DFT results

[r2SCAN and HSE06] CaBiRuO6 [P-31c]: high-frequency dielectric constant = 5.79, lattice contribution to the static dielectric constant = 11.1, index of refraction (n) = 2.41, birefringence Δn = 0.752, optical reflectivity at photon energies below Eg = 0.170, electronic polarizability volume = 18.1 Å³ per formula unit
[r2SCAN and r2SCAN+rVV10] SnZn2Se4 [I-4, tetragonal]: high-frequency dielectric constant = 7.25, lattice contribution to the static dielectric constant = 3.15, index of refraction (n) = 2.69, birefringence Δn = 0.008, optical reflectivity at photon energies below Eg = 0.210, electronic polarizability volume = 28.3 Å³ per formula unit
[r2SCAN and r2SCAN+rVV10] In3SbS6 [P2_1/m, monoclinic] (remark: has imaginary modes): high-frequency dielectric constant = 8.41, index of refraction (n) = 2.90, birefringence Δn = 0.473, optical reflectivity at photon energies below Eg = 0.237, electronic polarizability volume = 39.0 Å³ per formula unit, maximum polar LO phonon wavenumber = 361 cm^-1
[DFT-HSE06] Cr2GaNaO8 [C2/m, monoclinic]: high-frequency dielectric constant = 3.38, index of refraction (n) = 1.84, birefringence Δn = 0.137, optical reflectivity at photon energies below Eg = 0.087, electronic polarizability volume = 16.6 Å³ per formula unit
[DFT-r2SCAN] Rb2PdC2 [P-3m1]: high-frequency dielectric constant = 4.77, lattice contribution to the static dielectric constant = 5.88, index of refraction (n) = 2.18, birefringence Δn = 0.881, optical reflectivity at photon energies below Eg = 0.138, electronic polarizability volume = 17.6 Å³ per formula unit
[DFT-r2SCAN] Cs2KRhC6N6 [P2_1/c, monoclinic]: high-frequency dielectric constant = 2.36, lattice contribution to the static dielectric constant = 2.82, index of refraction (n) = 1.54, birefringence Δn = 0.014, optical reflectivity at photon energies below Eg = 0.045, electronic polarizability volume = 26.7 Å³ per formula unit
[DFT-HSE06] InO(OH) [Pmn21]: high-frequency dielectric constant = 3.65, index of refraction (n) = 1.91, birefringence Δn = 0.018, optical reflectivity at photon energies below Eg = 0.098, electronic polarizability volume = 4.50 Å³ per formula unit
[DFT-r2SCAN] NbGaF6 [R-3, rhombohedral] (remark: has imaginary modes): high-frequency dielectric constant = 2.56, index of refraction (n) = 1.60, birefringence Δn = 0.064, optical reflectivity at photon energies below Eg = 0.053, electronic polarizability volume = 11.5 Å³ per formula unit, maximum polar LO phonon wavenumber = 696 cm^-1
[DFT-HSE06] CuMoO4 [P-1]: high-frequency dielectric constant = 4.70, index of refraction (n) = 2.17, birefringence Δn = 0.231, optical reflectivity at photon energies below Eg = 0.136, electronic polarizability volume = 9.52 Å³ per formula unit
[DFT-r2SCAN] Ta2InBiO8 [P-1, triclinic]: high-frequency dielectric constant = 5.25, lattice contribution to the static dielectric constant = 33.5, index of refraction (n) = 2.29, birefringence Δn = 0.085, optical reflectivity at photon energies below Eg = 0.154, electronic polarizability volume = 21.4 Å³ per formula unit
[DFT-HSE06] Mn3B7O13Br [F-43c]: high-frequency dielectric constant = 3.20, index of refraction (n) = 1.79, birefringence Δn = 0.000, optical reflectivity at photon energies below Eg = 0.080, electronic polarizability volume = 23.3 Å³ per formula unit
[DFT-HSE06] BaCa2Sb2 [P-3m1]: high-frequency dielectric constant = 6.85, index of refraction (n) = 2.62, birefringence Δn = 0.055, optical reflectivity at photon energies below Eg = 0.200, electronic polarizability volume = 30.4 Å³ per formula unit
[DFT-HSE06] TaTiGaO6 [P4_2nm, tetragonal]: high-frequency dielectric constant = 4.97, index of refraction (n) = 2.23, birefringence Δn = 0.135, optical reflectivity at photon energies below Eg = 0.145, electronic polarizability volume = 13.1 Å³ per formula unit
[DFT-HSE06] Cs3IO5 [Cmcm, orthorhombic]: high-frequency dielectric constant = 2.82, index of refraction (n) = 1.68, birefringence Δn = 0.046, optical reflectivity at photon energies below Eg = 0.064, electronic polarizability volume = 18.0 Å³ per formula unit
[DFT-r2SCAN] LiBiF4 [I41/a]: high-frequency dielectric constant = 2.77, lattice contribution to the static dielectric constant = 16.0, index of refraction (n) = 1.67, birefringence Δn = 0.082, optical reflectivity at photon energies below Eg = 0.062, electronic polarizability volume = 6.91 Å³ per formula unit
[DFT-HSE06] SnAgTeO6 [C2/c, monoclinic]: high-frequency dielectric constant = 4.92, index of refraction (n) = 2.22, birefringence Δn = 0.276, optical reflectivity at photon energies below Eg = 0.143, electronic polarizability volume = 15.8 Å³ per formula unit
[DFT-HSE06] In2Li2GeSe6 [Cc, monoclinic]: high-frequency dielectric constant = 5.71, index of refraction (n) = 2.39, birefringence Δn = 0.160, optical reflectivity at photon energies below Eg = 0.168, electronic polarizability volume = 41.3 Å³ per formula unit
[r2SCAN and r2SCAN+rVV10] AlGaBaS4 [P4/nbm, tetragonal]: high-frequency dielectric constant = 4.39, lattice contribution to the static dielectric constant = 3.41, index of refraction (n) = 2.10, birefringence Δn = 0.132, optical reflectivity at photon energies below Eg = 0.125, electronic polarizability volume = 22.5 Å³ per formula unit
[DFT-r2SCAN] yttrium carbodiimide [R-3c, rhombohedral]: high-frequency dielectric constant = 3.50, lattice contribution to the static dielectric constant = 4.77, index of refraction (n) = 1.87, birefringence Δn = 0.532, optical reflectivity at photon energies below Eg = 0.092, electronic polarizability volume = 19.4 Å³ per formula unit
[DFT-HSE06] Ba2GeS4 [Pnma]: high-frequency dielectric constant = 4.78, index of refraction (n) = 2.19, birefringence Δn = 0.097, optical reflectivity at photon energies below Eg = 0.139, electronic polarizability volume = 25.0 Å³ per formula unit
[r2SCAN+U and HSE06] Mo2ScCaO8 [I-4, tetragonal]: high-frequency dielectric constant = 4.61, lattice contribution to the static dielectric constant = 14.9, index of refraction (n) = 2.15, birefringence Δn = 0.047, optical reflectivity at photon energies below Eg = 0.133, electronic polarizability volume = 18.5 Å³ per formula unit
[DFT-HSE06] Cu2BaP2S6 [P-1, triclinic]: high-frequency dielectric constant = 5.08, index of refraction (n) = 2.25, birefringence Δn = 0.296, optical reflectivity at photon energies below Eg = 0.149, electronic polarizability volume = 35.4 Å³ per formula unit
[DFT-HSE06] ZrBa6S8 [Fm-3m, cubic]: high-frequency dielectric constant = 4.29, index of refraction (n) = 2.07, birefringence Δn = 0.000, optical reflectivity at photon energies below Eg = 0.122, electronic polarizability volume = 61.2 Å³ per formula unit
[DFT-HSE06] ZnS [P3m1]: high-frequency dielectric constant = 5.13, index of refraction (n) = 2.26, birefringence Δn = 0.010, optical reflectivity at photon energies below Eg = 0.150, electronic polarizability volume = 5.42 Å³ per formula unit [observed: ZnS (F-43m): electronic permittivity 5.13; ZnS (phase not stated): refractive index 2.4 (Ag-activated); ZnS (wurtzite, P63mc): size of the birefringence 0.004 (single crystal, at 1400 nm)]